Computed values

- In₂Si₂O₇ (space group C2/m), keeping the Y₂Si₂O₇ lattice: DFT (PBEsol) (remark: doubtful) direction-averaged hole mass mh (harmonic mean) 2.015 mₑ
- AuTe₂I (space group Pmma), +1.5% biaxial strain parallel to (010): PBE+D3(BJ) mean atomic volume 32 Å³ per atom; vs measured: unstrained AuTe2I (Pmma): volume 30.24 Å³/atom (diffraction)
- NbMoS4, sheet, +0.75% uniaxial strain in its plane, at right angles to a shortest lattice vector: DFT (PBE) calculated VBM–CBM gap 0.0 eV
- Nb₄TiN₅ (space group I4/mmm): DFT (PBEsol) (remark: doubtful: it includes the strain energy of another functional's geometry) E_f -1.6 eV/atom